| Crystal | Space group | Case | observed | Theory | Result |
|---|---|---|---|---|---|
| TiMnTe8 | P422 | - | - | r2SCAN | electronic density of states near the Fermi level (within about 0.2 eV) 0.425 states/eV per atom; largest atomic spin magnetic moment 4.249 μB |
| Ca6 In2 O1 | Fm$\bar{3}$m | +1% biaxial strain parallel to (110) | - | PBEsol+D3(BJ) | electronic density of states near the Fermi level (within about 0.2 eV) 1.062 states/eV per atom |
| Cs3Rb2CuBiSb | R3m | at 4 GPa | - | PBEsol | average electron effective mass 0.44 m0 |
| Au2 Ca1 Mn1 | Fm$\bar{3}$m | - | - | PBEsol | heat of formation -0.24 eV atom⁻¹ |
| Fe1 La1 O3 | Imma | - | Fe1 La1 O3 (orthorhombic perovskite, Pnma): saturation moment per atom = 0.0088 μB (single crystal, in a saturating field, weak ferromagnetic moment of canted antiferromagnet) | LAK | net magnetization 1.00 Bohr magnetons per atom |
| C1 Pb2 Si1 | R3m | at a pressure of 0.5 GPa | - | HSE06 | electronic density of states near the Fermi level (within about 0.2 eV) 0.230 states/eV per atom |
| Co4NiCu3 | R-3m | at 7.5 GPa | - | PBEsol | unit-cell parameter a 4.908 Å; lattice parameter c 12.03 Å; density ρ 9.628 g/cm^3; mean nearest-neighbour (NN) spacing 2.454 Å; distance from cobalt to the closest atom in its first coordination shell 2.454 Å; longest Co–X distance (X = first-shell neighbor) 2.455 Å |
| Bi2 O6 Pb1 Zn1 | R3 | - | - | GW (G₀W₀@r2SCAN) | calculated energy band gap 2.34 eV |
| Au2In | P63/mmc | - | - | LDA | electronic density of states near the Fermi level (within about 0.2 eV) 0.236 states/eV per atom |
| Ge1 In1 P1 | P3m1 | - | - | BLYP | electronic density of states near the Fermi level (within about 0.2 eV) 0.313 states/eV per atom; average band velocity magnitude at E$_F$ 9.288 10⁵ m/s |
| C$_2$H$_6$O$_6$ | P2$_1$/c | at a pressure of 3 GPa | - | rVV10 | average electron effective mass 4.10 m0 |
| thortveitite (Sc$_2$Si$_2$O$_7$) | C2/m | - | - | DD-r2SCANH | calculated energy band gap 7.96 eV |
| Mo3Te4 | R-3 | - | volume = 24.94 Å³/atom (293 K, diffraction) | r2SCAN | average volume per atom 26.4 A^3/atom |
| Al2 Co1 Ni1 | Fm$\bar{3}$m | - | - | EAM (force field) | longitudinal sound velocity v$_l$ (polycrystalline) 5.316 km s⁻¹; isotropic aggregate V$_S$ 2.235 km s⁻¹; Debye temperature Θ$_D$ from the average sound velocity 318.5 K |
| Fe5Sn | P-3m1 | - | - | PET-OMat-S (machine-learned potential) | shear modulus (VRH average) 51.20 GPa; aggregate Young's modulus Y (VRH) 134.7 GPa; elastic stiffness constant C$_{11}$ 226.5 GPa; elastic stiffness constant C$_{12}$ 86.17 GPa; elastic stiffness constant C$_{13}$ 59.91 GPa; elastic stiffness constant C$_{33}$ 230.5 GPa |
| Hf3 Pd5 | P4/mmm | - | - | PBEsol | lowest optical phonon frequency at Γ (imaginary shown as negative) 53.41 1/cm |